With DFT (PBEsol), we obtain for beta-brass (CuZn) in Pm-3m, No. 221 a density of states within about 0.4 eV of the Fermi energy of 0.243 states/eV per atom. With LAK, we obtain for spinel iron chromium sulfide in Fd-3m, No. 227 (at 2.5 GPa) a density of states within about 0.4 eV of the Fermi energy of 0.390 states/eV per atom, a spin polarisation near the Fermi level of 99.95 % and a largest local magnetic moment (spin contribution) of 3.481 μ_B. Experimentally, FeCr2S4 (Fd-3m) at ambient pressure has an ordered moment of 3.69 μB (for Fe, 4 K, neutron powder diffraction). With DFT (PBEsol), we obtain for Cu₁₀KY in P6/mmm, No. 191 a density of states within about 0.4 eV of the Fermi energy of 0.409 states/eV per atom. Calculations on Bi₂Se in P-3m1, No. 164 (+1% biaxial strain parallel to (10-10)) with PW91 (remark: doubtful) yield a density of states within about 0.4 eV of the Fermi energy of 0.467 states/eV per atom. With DFT (PBE), we obtain for E-phase NiSiTi (+1% biaxial strain parallel to (001)) a density of states within about 0.4 eV of the Fermi energy of 0.580 states/eV per atom, a strain energy Es of 2.368 meV per atom and a direction-averaged in-plane stress σip (positive for tension) of 3.058 GPa. With optB88-vdW, we obtain for Ge₃Mo₂Si₅W₂ in Pm, No. 6 a density of states within about 0.4 eV of the Fermi energy of 0.193 states/eV per atom. Calculations on C₂HfW₃ in P6₃/mmc, No. 194 (-2% biaxial strain parallel to (0001)) with DFT (PBEsol) yield a density of states within about 0.4 eV of the Fermi energy of 0.679 states/eV per atom, a strain energy Es of 14.31 meV per atom and a direction-averaged in-plane stress σip (positive for tension) of -9.189 GPa. With DFT (PBEsol), we obtain for Se₈Sn₃Zr in R-3m, No. 166 (at the lattice parameters of ZrSn₃S₈) a density of states within about 0.4 eV of the Fermi energy of 0.282 states/eV per atom. With DFT (PBE), we obtain for ZrMn6Al3As3 in P-6m2 (+1.5% biaxial strain in the (0001) plane) a density of states within about 0.4 eV of the Fermi energy of 0.549 states/eV per atom, a spin polarisation near the Fermi level of 2.70 % and a largest local magnetic moment (spin contribution) of 2.062 μ_B. Calculations on thiospinel copper cobalt sulfide (at 10 GPa) with DFT (PBEsol) yield a density of states within about 0.4 eV of the Fermi energy of 0.419 states/eV per atom. With PBE+D3(BJ), we obtain for MoSe₈TaW₂ in Pmm2, No. 25 a density of states within about 0.4 eV of the Fermi energy of 0.257 states/eV per atom. With WC, we obtain for N₆W₅Zr in P-31m, No. 162 (uniaxial [1-100] strain of +1%) a density of states within about 0.4 eV of the Fermi energy of 0.434 states/eV per atom. Calculations on Ga₇Pt₃ in Im-3m, No. 229 with DFT (PBEsol) (remark: doubtful) yield a density of states within about 0.4 eV of the Fermi energy of 0.270 states/eV per atom. Calculations on HfSi₈TiV₂ in Cm, No. 8 ((001) in-plane biaxial strain of +1%, no out-of-plane cell relaxation) with DFT (r2SCAN) yield a density of states within about 0.4 eV of the Fermi energy of 0.430 states/eV per atom, a strain energy Es of 2.633 meV per atom and a direction-averaged in-plane stress σip (positive for tension) of 2.890 GPa. With DFT (r2SCAN), we obtain for CGe₈Si₇ in Cm, No. 8 (-2.4% strain along the [001] axis, no transverse cell relaxation) a density of states within about 0.4 eV of the Fermi energy of 0.067 states/eV per atom. Calculations on AsNb₂P in Cm, No. 8 with WC yield a density of states within about 0.4 eV of the Fermi energy of 0.269 states/eV per atom. Calculations on Co₆Ge₃Si₃Zr in P-6m2, No. 187 with MS2 yield a density of states within about 0.4 eV of the Fermi energy of 0.471 states/eV per atom. Calculations on C₂GeW in P3m1, No. 156 (at the lattice parameters of WSiC₂) with DFT (PBE) yield a density of states within about 0.4 eV of the Fermi energy of 0.312 states/eV per atom. With SCAN, we obtain for A-site-ordered perovskite calcium copper ruthenate a density of states within about 0.4 eV of the Fermi energy of 0.748 states/eV per atom, a spin polarisation near the Fermi level of 16.75 % and a largest local magnetic moment (spin contribution) of 0.186 μ_B. With optB86b-vdW, we obtain for Re₂Se₃Te in P-3m1, No. 164 a density of states within about 0.4 eV of the Fermi energy of 0.832 states/eV per atom. Calculations on Mg2Cu2SiGeO8 in Imm2 (+3.6% biaxial strain in the (100) plane) with DFT (PBEsol) yield a density of states within about 0.4 eV of the Fermi energy of 0.330 states/eV per atom, a spin polarisation near the Fermi level of -71.80 %, a largest local magnetic moment (spin contribution) of 0.574 μ_B and a direction-averaged in-plane stress σip (positive for tension) of 10.70 GPa. With DFT-LDA, we obtain for In2Al4N5Sb in P3m1 (-1% biaxial strain in the (0001) plane) a density of states within about 0.4 eV of the Fermi energy of 0.114 states/eV per atom, a strain energy Es of 2.947 meV per atom and a direction-averaged in-plane stress σip (positive for tension) of -3.456 GPa. With DFT (PBEsol), we obtain for As₄Ga₆NP in Pmm2, No. 25 a density of states within about 0.4 eV of the Fermi energy of 0.037 states/eV per atom. With DFT (r2SCAN), we obtain for N₆Nb₅ in P6₃/mcm, No. 193 a density of states within about 0.4 eV of the Fermi energy of 0.312 states/eV per atom. With DFT (r2SCAN), we obtain for PdIr3GeSi in Pmma (at 12 GPa) a density of states within about 0.4 eV of the Fermi energy of 0.491 states/eV per atom. With DFT (r2SCAN), we obtain for ReS₂Se₂W in Pm, No. 6 ((001) in-plane biaxial strain of +4.5%, no out-of-plane cell relaxation) (remark: doubtful: the average over energy may be far from the value at the Fermi level itself, and can even change the other way) a density of states within about 0.4 eV of the Fermi energy of 0.389 states/eV per atom. With DFT (PBEsol), we obtain for BaIr₆Si₄Zr in P6/mmm, No. 191 a density of states within about 0.4 eV of the Fermi energy of 0.408 states/eV per atom. Calculations on Re₂S₇SeW₂ in Pm, No. 6 with DFT (PBE) yield a density of states within about 0.4 eV of the Fermi energy of 0.393 states/eV per atom. With AM05, we obtain for Mg₁₄SbSn in Amm2, No. 38 (+2.4% biaxial strain parallel to (001)) a density of states within about 0.4 eV of the Fermi energy of 0.394 states/eV per atom. Calculations on ScFeGe in P-62m (spins ferromagnetic) with DFT (PBEsol) yield a density of states within about 0.4 eV of the Fermi energy of 0.946 states/eV per atom, a spin polarisation near the Fermi level of -44.27 % and a largest local magnetic moment (spin contribution) of 2.024 μ_B. In the lab, ScFeGe (P-62m) shows an ordered moment of 0.53 μB (for Fe, at 4 K, by neutron diffraction, on a single crystal). Calculations on Hg-1223 (Ba₂Ca₂Cu₃HgO₈) with DFT (PBE) (remark: doubtful: the average over energy may be far from the value at the Fermi level itself, and can even change the other way) yield a density of states within about 0.4 eV of the Fermi energy of 0.150 states/eV per atom. Calculations on Nb₄SSe₇ in P3m1, No. 156 with PBE+D3(BJ) (remark: doubtful) yield a density of states within about 0.4 eV of the Fermi energy of 0.708 states/eV per atom.